First-principles data

Calculations on Ba3Sc2Bi4 (C2/m) (+1.5% biaxial strain in the (100) plane) with HSE06 hybrid DFT yield a computed smallest direct gap of 0.943 eV.

With DFT-LDA, we obtain for C4H8N10S8 (P-1) a computed smallest direct gap of 1.084 eV.

Calculations on tetragonal CHN (I4mm) (at 4 GPa) with M05-2X yield a computed smallest direct gap of 10.89 eV.

With HSE06 hybrid DFT, we obtain for Cd6S5Te (R3) a computed smallest direct gap of 1.897 eV and a hole conductivity effective mass (directional harmonic mean) of 0.405 m0.

With LC-ωPBE, we obtain for BaCaTi2O6 (P4/mmm) a computed smallest direct gap of 8.611 eV.

With HSE06 hybrid DFT, we obtain for BaSrTi2O6 (R3m) a computed smallest direct gap of 3.622 eV. In experiments on BaSrTi2O6 (alloy, Pm-3m), the smallest direct gap is 3.96 eV (film, optical transmittance).

With BLYP, we obtain for Mg4Zn3O7 (R3m) a computed smallest direct gap of 2.217 eV.

Calculations on BiPTe2S4 (P1) with DFT-LDA yield a computed smallest direct gap of 1.124 eV.

Calculations on C4H6N6O3 (C2/c) (at 3 GPa) with rVV10 yield a computed smallest direct gap of 2.072 eV.

Calculations on HfZr3S8 (C2/m) with r2SCAN+D3(BJ) yield a computed smallest direct gap of 1.273 eV.

With DFT-LDA, we obtain for Ir2Sn2SeS (Pc) (-1.2% biaxial strain in the (010) plane) a computed smallest direct gap of 0.855 eV.

With RS-DDH, we obtain for Ga2Si2O7 (C2/m) (-1.2% uniaxial strain along [001]) a computed smallest direct gap of 6.799 eV.

Calculations on SnPtSSe3 (Cm) with HSE06+D3 yield a computed smallest direct gap of 1.891 eV and a median photon energy of the optical transitions of 4.540 eV.

With HSE06+D3, we obtain for AlPSnS (P3m1) a computed smallest direct gap of 1.821 eV, a Voigt–Reuss–Hill shear modulus of 17.38 GPa, a VRH Young's modulus of 43.52 GPa, an elastic tensor component C11 of 112.0 GPa, an elastic tensor component C12 of 27.77 GPa and an elastic tensor component C13 of 9.09 GPa.

With DFT (PBEsol), we obtain for RbClF6 (R-3m) (on the lattice of KClF6) a computed smallest direct gap of 3.227 eV.

Calculations on C6Cl4O2 (P21/c) (+1.5% biaxial strain in the (001) plane) with GW (G₀W₀@r2SCAN) yield a computed smallest direct gap of 4.289 eV.

Calculations on BaGe7P12 (R-3) (-2% biaxial strain in the (0001) plane) with HSE06 hybrid DFT yield a computed smallest direct gap of 1.803 eV.

Calculations on Mo3S4Se2 (Cm) (at 4 GPa) with HSE06+D3 yield a computed smallest direct gap of 1.631 eV.

With HSE06 hybrid DFT, we obtain for MgPb3S3Se (R3m) (+4.5% biaxial strain in the (0001) plane) a computed smallest direct gap of 1.066 eV and a median photon energy of the optical transitions of 3.761 eV.

Calculations on Cd4ZnHgSe5Te (Cm) with r2SCAN meta-GGA yield a computed smallest direct gap of 0.518 eV.

Calculations on NaFeAlH6 (P312) (-1.5% biaxial strain in the (0001) plane) with HSE06 hybrid DFT yield a computed smallest direct gap of 3.586 eV, a strain energy Es of 2.369 meV per atom and a mean in-plane stress (negative in compression) of -2.741 GPa.

With DFT-LDA, we obtain for CsRbBr2Cl4 (R-3m) a computed smallest direct gap of 2.082 eV.

With GW (G₀W₀@PBEsol), we obtain for LiScHf2O6 (R3) a computed smallest direct gap of 6.901 eV.

Calculations on Rb4TeSSe4 (Cm) (+0.8% biaxial strain in the (100) plane) with HSE06 hybrid DFT yield a computed smallest direct gap of 1.803 eV.